Simulation summary

Calculations on BaRuZnGe2 (I-4m2) with r²SCAN yield a V/N of 22.0 Å^3/atom.
Calculations on HgBiSb (P3m1) with mBEEF yield a V/N of 30.2 Å^3/atom.
Calculations on K2Te (Fm-3m) (+4.5% uniaxial strain parallel to [001]) with GGA-PBEsol yield a V/N of 45.2 Å^3/atom. Experiment gives unstrained K2Te (Fm-3m) a volume of 46.50 Å³/atom (diffraction).
Calculations on CaRu2GeAs (I4mm) (+1% (100) biaxial strain) with r2SCAN-L yield a V/N of 18.5 Å^3/atom.